First-principles data

When indium aluminum phosphide (InAlP2) (#115) (under 1.5 GPa pressure) is calculated with r2SCAN, the average volume per atom is 22.6 Å³/atom.
We ran SevenNet-0 (machine-learned potential) on BaCaOSe (#186) and found that its compression modulus is 44 GPa.
When CaTlSeBr (R3m) is calculated with LDA, the average volume per atom is 28.7 Å³/atom.
When magnesium mercury oxide (MgHgO2) (#166) (+2% uniaxial strain parallel to [1-100]) is calculated with HSE06+BSE, the binding energy of the first direct exciton is 0.639 eV and the BSE refractive index at 589 nm is 2.393.
When TaPO5 (P21/c) is measured, the volume is 14.08 Å³/atom (diffraction). We ran MACE-MPA-0 (machine-learned potential) on TaPO5 (#129) and found that its average volume per atom is 12.2 Å³/atom.
When InGaZnO4 (IGZO) (#160) is calculated with PBEsol, the average volume per atom is 11.7 Å³/atom.
We ran r2SCAN on Ca2SiGeO6 (#225) and found that its m_e* is 0.32 m₀.
When Mg2Sb2S4BrCl (#8) is calculated with HSE06, the average volume per atom is 23.5 Å³/atom.